We ran HSE on KAlTiO4 in #159 and found that its computed band gap is 5.97 eV.
When Sr5Si3 in #140 is calculated with r²SCAN, the mass density is 3.36 g/cm3, the decomposition energy (negative if stable) is 2 meV/atom, the energy of cohesion is 3.35 eV/atom and the DOS(EF) is 0.30 per eV per atom.
We ran DD-r²SCANH with spin-orbit coupling on Rb2ZrF6 in P-3m1 and found that its computed band gap is 12.80 eV.
When ThTe3 in #63 is calculated with rev-vdW-DF2, the enthalpy of formation is -0.92 eV/atom.
When Tm4Rh3IrH6 in Im-3m is calculated with r²SCAN, the V/N is 12.3 A^3/atom.
We ran r²SCAN on LiTa2O4(AsO4) in P1 and found that its net magnetic moment μ is 0.00 μB/atom.
We ran r²SCAN+U on Cr2O3F in #9 and found that its largest site-resolved magnetic moment is 2.14 μ_B, its μ0M is 0.98 T, its magnitude of the spin polarization at the Fermi level is 100 % and its ferromagnetic stabilization energy relative to the lowest competing magnetic order is 58 meV per magnetic atom.
When BaZnGe in I41md is calculated with r²SCAN, the net magnetic moment μ is 0.00 μB/atom.
When NaTiCl4 in #69 is calculated with r²SCAN, the mass density is 2.25 g/cm3, the decomposition energy (negative if stable) is 46 meV/atom and the energy of cohesion is 3.76 eV/atom.
Experiment gives BaGaSiH (P3m1) a volume of 21.11 Å³/atom (diffraction). We ran r²SCAN on BaGaSiH in #164 and found that its V/N is 20.9 A^3/atom.
We ran r²SCAN+rVV10 on BiAl2AsO6 in #2 and found that its bulk elastic modulus is 56 GPa.
We ran r²SCAN+rVV10 on RbCaCl3 in #123 and found that its mass density is 2.73 g/cm3, its decomposition energy (negative if stable) is 85 meV/atom and its energy of cohesion is 3.96 eV/atom.